With RPBE, we obtain for a SnHfO4(010) slab (P21/m) (3.5 Å film) (remark: doubtful: it includes the strain energy of another functional's geometry) a surface formation energy of 0.77 J/m2.

With r²SCAN+D4, we obtain for Zn2BeSSe2 (P3m1) a calculated energy band gap of 2.53 eV.

Calculations on a (110)-oriented slab of elemental iron (Fe) (about 14 Å thick) with DFT (LDA) yield a DOS near EF (about ±0.2 eV) of 1.133 states/eV per atom, a spin polarisation near the Fermi level of 25.74 % and a largest on-site spin moment of 2.312 Bohr magnetons.

Calculations on a (100)-oriented slab of hafnium monosilicide (HfSi) (about 10 Å thick) with DFT (PBEsol) yield an a-axis lattice constant of 3.758 Å, a b of 5.201 Å, a mean nearest-neighbour (NN) spacing of 2.539 Å and a thickness t measured between outermost atomic centres of 8.636 Å.

Calculations on BiSbSeTe2 (R3m) with PBE+D3(BJ) yield a volume per atom of 30.6 Å^3/atom.

Experiment gives undoped CdIn2Se4 (P-42m) a band gap of 1.55 eV (photocurrent spectral response in a photoelectrochemical cell). With r²SCAN0, we obtain for the Na_{Cd} defect in cadmium indium selenide (CdIn2Se4) (P-42m) (under +1% of biaxial strain in the (001) plane, 1 in 4) (remark: doubtful: a missing or small moment may come from starting with too little spin, or none) a calculated maximum bandgap in the neighbourhood of the Fermi energy of 2.128 eV, a net spin magnetic moment per cell of 0.000 Bohr magnetons and a largest on-site spin moment of 0.000 Bohr magnetons.

With DFT (r2SCAN), we obtain for a (110)-oriented slab of ordered Zn0.5Cd0.5O (about 9 Å thick ({100} on the underlying cubic axes), with Sr for the outermost Cd) a calculated minimum direct band gap of 1.160 eV.

Measurements on IrTe2 (P-3m1) find a work function of 5.3 eV (single crystal, (001) face, 298 K, photoemission secondary-electron edge). Calculations on the (001) surface of IrTe2 (C2/m) (8.8 Å film) with DFT (PBE) yield a work function of 4.46 eV.

With WC, we obtain for the (11-20) surface of Pb3Sn2S4Se (R3m) (8.5 Å film) a calculated minimum direct band gap of 1.142 eV.

Calculations on an AlCu2Ti3(010) slab (Pmmn) (4.2 Å film) with DFT (r2SCAN) yield a work function of 3.83 eV.

Calculations on Al2Ni3Ti (P-3m1) with DFT (PBE) (remark: doubtful: it includes the strain energy of another functional's geometry) yield an enthalpy of formation of -0.60 eV/atom.

With DFT (PBEsol), we obtain for Bi substituting for Se in Sn2S3Se (R-3m) (1 in 4) (remark: doubtful) a net spin magnetic moment per cell of 0.332 Bohr magnetons and a largest on-site spin moment of 0.052 Bohr magnetons.

With DFT (PBEsol), we obtain for Mg7Ge7C2N12 (P-1) (middle pair) an E_int of the pair (< 0 for attraction) of -0.362 eV.

Calculations on an ordered Cd0.5Mg0.5O(10-10) slab (R-3m) (4.5 Å film) with HSE03 yield a calculated minimum direct band gap of 0.215 eV.

With DFT (r2SCAN), we obtain for SnGeSi4O12 (C2) an average electron effective mass of 0.65 mₑ.

Calculations on the (111) surface of NaPb3 (Pm-3m) (8.4 Å film) with DFT (PBEsol) yield a surface formation energy of 0.39 J/m2.